First-principles data

cubic CuNi (space group Pm-3m, no. 221) by MEAM (force field) → atomic volume 11.3 Å3/atom
monoclinic Al5Co4Nb2Ti (space group Pm, no. 6) by PBEsol → atomic volume 13.5 Å3/atom
rhombohedral GeTe by PET-OMAD-S (machine-learned potential) → atomic volume 26.1 Å3/atom; vs measured: GeTe (Fm-3m): volume = 27.16 Å³/atom (diffraction)
SnSi2O6 (space group C2) by rigid-ion Morse (force field) → atomic volume 14.8 Å3/atom
orthorhombic Sc2YN3 (space group Pmmm, no. 47) by PET-OMat-S (machine-learned potential) → atomic volume 12.6 Å3/atom
inverse Heusler RuMn2Si (space group F-43m, no. 216) by PBEsol (remark: doubtful) → atomic volume 11.7 Å3/atom
monoclinic Sb6SSe2Te6 (space group Cm, no. 8) by PBE+D3(BJ) → atomic volume 29.3 Å3/atom
rhombohedral Bi2Te2Se (space group R-3m, no. 166) by PET-MAD-S 1.6+D3(BJ) (machine-learned potential) → atomic volume 32.6 Å3/atom
trigonal MgCd2SeTe2 (space group P3m1, no. 156) by PET-OMat-S (machine-learned potential) → atomic volume 33.4 Å3/atom
monoclinic SnPb2STe2 (space group Cm, no. 8) by PBEsol → atomic volume 30.1 Å3/atom
HfMoP2 (space group Imm2) by PET-MAD-S 1.6 (machine-learned potential) → atomic volume 16.0 Å3/atom
cubic Mg4Se3S (space group Pm-3m, no. 221) by rSCAN → atomic volume 19.7 Å3/atom
monoclinic TaIn2SbO8 (space group Cm, no. 8) by SevenNet-0+D3(BJ) (machine-learned potential) → atomic volume 13.0 Å3/atom
monoclinic Se7S (space group Cm, no. 8) by rev-vdW-DF2 → atomic volume 23.7 Å3/atom
rhombohedral AlInO3 (space group R3c, no. 161) by r2SCAN → atomic volume 10.2 Å3/atom
tetragonal NbAs (space group I41md, no. 109) by MACE-MPA-0 (machine-learned potential) → atomic volume 17.5 Å3/atom; vs measured: volume = 17.39 Å³/atom (diffraction)
monoclinic AlGa3In2As6 (space group C2, no. 5) by PBE → atomic volume 25.5 Å3/atom
HfTaTiRuO8 (space group P-1) by r2SCAN → atomic volume 11.4 Å3/atom
Ta2NbC3 (space group I4/mmm) by PET-OMat-S (machine-learned potential) → atomic volume 11.3 Å3/atom
triclinic Pd4Te3SeS4 (space group P1, no. 1) by PBEsol → atomic volume 20.9 Å3/atom
hexagonal AuMg3 (space group P63/mmc, no. 194) by PET-OMAD-S (machine-learned potential) → atomic volume 19.8 Å3/atom; vs measured: volume = 19.72 Å³/atom (diffraction)
WO3 (space group P4/nmm) by PBEsol → atomic volume 13.9 Å3/atom; vs measured: volume = 13.83 Å³/atom (diffraction)
orthorhombic Ta2O5 (space group Cmmm, no. 65) by LDA → atomic volume 13.6 Å3/atom; vs measured: Ta2O5 (Pmmm): volume = 12.73 Å³/atom (diffraction)
tetragonal Al2CoMn (space group P4/mmm, no. 123) by SevenNet-l3i5 (machine-learned potential) → atomic volume 12.3 Å3/atom